Calculated properties

Formula, Space group, System, Method, Remark, Result, measured
HfTi2V2N5, R3m, -, PBEsol+DMFT, -, calculated Eg 0.0 eV, -
Ba3CaAg4Se2Te2F4, I4mm, +1.6% biaxial strain in the (001) plane, PBEsol, -, atomic volume 22 Å3/atom, -
HfTiAsB, P6_3mc, -, r²SCAN, -, atomic volume 16 Å3/atom, -
Ba2MgF6, I4/mmm, -, r²SCAN+D3(BJ), -, calculated Eg 7.7 eV, -
Ni5Al, Pmmn, -, MACE-MPA-0 (machine-learned potential), -, formation enthalpy -0.3 eV atom⁻¹, -
stannite-type Cu2HgSnTe4, -, -, HSE06, -, calculated Eg 0.4 eV, -
Hg2SiS4, I-42m, -, HSE06, -, calculated direct band gap 2.421 eV; G_VRH 16.10 GPa; Hill Young's modulus EH 42.11 GPa; C11 48.26 GPa; C12 25.02 GPa; C13 32.97 GPa, -
IrRuZnGa, F-43m, -, WC, -, D(E) averaged from about 0.2 eV below to about 0.2 eV above EF 0.944 states/eV per atom; Fermi-surface average of vF 4.309 10⁵ m/s, -
Ru13Ir3, P4/mmm, at the lattice parameters of Fe13Ir3, HSE06, -, D(E) averaged from about 0.4 eV below to about 0.4 eV above EF 1.043 states/eV per atom, -
NaCu7O4, C2/m, -, r²SCAN, -, electron effective mass m* 1.33 m0, -
Nb5Ir, Cmmm, -, MACE-MPA-0 (machine-learned potential), -, G_VRH 60.69 GPa; Hill Young's modulus EH 167.0 GPa; polycrystalline Poisson's ratio ν (Hill average) 0.376; longitudinal wave velocity of the polycrystalline aggregate 5.409 km s⁻¹; transverse wave speed cT in a polycrystalline solid 2.413 km s⁻¹; Debye temperature from elastic constants 312.6 K, -
MoFeIr2, Pmmm, on the lattice of CrFeIr2, PBEsol+SOC, -, D(E) averaged from about 0.2 eV below to about 0.2 eV above EF 0.796 states/eV per atom; maximum spin magnetic moment on a single atom 2.354 Bohr magnetons; largest absolute orbital contribution to an atom's magnetic moment 0.077 Bohr magnetons, -
Sc5Ag4Al, P4/mmm, under biaxial strain of -0.75% in the (100) plane, TM, -, D(E) averaged from about 0.2 eV below to about 0.2 eV above EF 0.750 states/eV per atom, -
SrGa2PtO6, R-3, -, MACE-MPA-0 (machine-learned potential), -, G_VRH 45.38 GPa; Hill Young's modulus EH 118.4 GPa; C11 230.1 GPa; C12 93.19 GPa; C13 43.90 GPa; C33 135.5 GPa, -
TaNi3Si2, C2/m, -, r²SCAN-L, -, calculated Eg 0.0 eV, -
TiNbCu8, P4/m, -, PBEsol, -, ρ 8.691 g cm⁻³; mean NN distance 2.497 Å; lattice constant a 5.679 Å; cell parameter along the c axis 3.845 Å; ⟨d⟩ from the Cu site to its 12 NNs 2.599 Å, -
Gd3O, P6_322, -, SevenNet-l3i5 (machine-learned potential), -, formation enthalpy -1.5 eV atom⁻¹, -
RuFe3Cd4, P4/mmm, -, PBEsol, -, calculated Eg 0.0 eV, -
HgAlInSe2Te2, C2, -, PBE0, -, calculated Eg 2.2 eV, -
monoclinic Ca2Nb2O7, -, -, r²SCANh, -, calculated Eg 4.4 eV, Ca2Nb2O7 (phase not stated): band gap = 4.3 eV (powder)
Ag2BiSbS2Cl4, Amm2, -, BEEF-vdW, doubtful: it includes the strain energy of another functional's geometry, formation enthalpy -0.7 eV atom⁻¹, -
MnNi5Ag6, Immm, -, PBEsol, -, atomic volume 14 Å3/atom, -
In2Si4O11, P-1, -, r²SCAN+D3(BJ), -, electron effective mass m* 0.60 m0, -
BaPtO3, Cmcm, -, PBEsol, -, calculated Eg 0.6 eV, -
Mg3Sn5, Pmmm, -, r²SCAN, -, ρ 5.662 g cm⁻³; mean NN distance 3.137 Å; lattice constant a 4.333 Å; unit cell dimension b 4.535 Å; cell parameter along the c axis 9.946 Å; ⟨d⟩ from the Mg site to its 12 NNs 3.254 Å, -
ScPt6Ag, P4/mmm, -, PBEsol, -, formation enthalpy -0.5 eV atom⁻¹, -
β-W-type Nb3In, -, under biaxial strain of -1% in the (001) plane, PET-OMAD-S (machine-learned potential), -, atomic volume 18 Å3/atom, unstrained Nb3In (Pm-3n): volume = 18.64 Å³/atom (diffraction)
Sn4GeSiC2, Pm, +1.5% uniaxial strain along [100], r²SCAN, -, D(E) averaged from about 0.2 eV below to about 0.2 eV above EF 0.192 states/eV per atom; strain energy per atom 2.060 meV atom⁻¹; uniaxial stress (tension positive) 1.972 GPa, -
AgAu5In4Sb4, P-1, -, r²SCAN, -, D(E) averaged from about 0.4 eV below to about 0.4 eV above EF 0.367 states/eV per atom, -
Hf2Co2Pt, P4/mbm, -, r²SCAN, -, ρ 14.39 g cm⁻³; mean NN distance 2.486 Å; lattice constant a 6.847 Å; cell parameter along the c axis 3.298 Å; ⟨d⟩ from the Pt site to its 14 NNs 2.968 Å, -
Li5HCl4, I4/mmm, -, HSE06+BSE, -, ground-state direct-exciton binding energy 1.129 eV; first bright exciton energy EX 4.766 eV; RI at 589 nm (incl. excitons) 1.910, -
TaMoSi2C4, P3m1, "P3m1 ordering, 10% unlike pairs", PET-MAD-S 1.6 (machine-learned potential), -, formation enthalpy 0.0 eV atom⁻¹, -